| Crystal | Symmetry | Case | Method | Remark | Result | expt. |
|---|---|---|---|---|---|---|
| Ir1 P1 Rh1 | Pnma, #62 | (210) surface plane | RPBE | - | adsorption energy of H by RPBE -0.44 eV; adsorption energy of S by RPBE -1.70 eV; adsorption energy of H less that of S by RPBE 1.26 eV | - |
| Al16 Pd7 Sc6 | Fm-3m, #225 | - | r2SCAN | - | bulk modulus 123 GPa | - |
| Hg2 In1 Sr1 | Cmcm, #63 | (010) surface plane | RPBE | relaxed again to a volume 14% larger than its try's | adsorption energy of CO by RPBE -0.28 eV | - |
| manganese metavanadate | C2/c, #15 | - | r2SCAN+U | - | computed least direct gap 1.83 eV | MnV2O6 (C2/m): smallest direct gap = 1.44 eV (powder, diffuse reflectance) |
| Sb4 Se5 Ta31 | P4, #75 | - | r2SCAN | - | mean surface energy of the equilibrium shape 0.65 J/m²; share of the equilibrium shape on its main form of face 76 %; flatness of the equilibrium shape 5.73; elongation of the equilibrium shape 1; sphericity of the equilibrium shape 0.57; formation energy of a 5 nm particle -0.035 eV per atom | - |
| Au1 Cs3 La2 S4 | P21/m, #11 | - | r2SCANh | - | computed least direct gap 1.54 eV; computed band gap with spin-orbit coupling 1.52 eV; density 4.78 g/cm³; energy above competing phases 26 meV/atom | - |
| Ba2ZnTeO6 | Fm-3m | (111) surface, against: water | band alignment (HSE06, as a correction to r2SCAN+rVV10) | about 1.4 eV less on a face of like energy | margin for making hydrogen at pH 7 by HSE06 0.97 eV | - |
| NaLiTlMgSbSe4 | R3m | (0001) surface | r2SCAN | - | surface energy 0.2 J/m² | - |
| cobalt(III) oxide | Pbcn, #60 | - | r2SCAN | - | formation energy -1.3 eV per atom | - |
| Bi1 O6 Sc3 | Ia-3, #206 | - | r2SCAN | - | computed band gap 2.3 eV | - |
| Nb3Cu2Tl2 | P4/nmm | - | r2SCAN | - | density 10.01 g/cm³; energy above competing phases 135 meV/atom; cohesive energy 4.34 eV/atom; states at Fermi level 0.48 per eV per atom | - |
| Ir2 Mo1 | Cmcm, #63 | elements: metals | r2SCAN | - | energy of the cheapest swap of two unlike atoms 0.17 eV | - |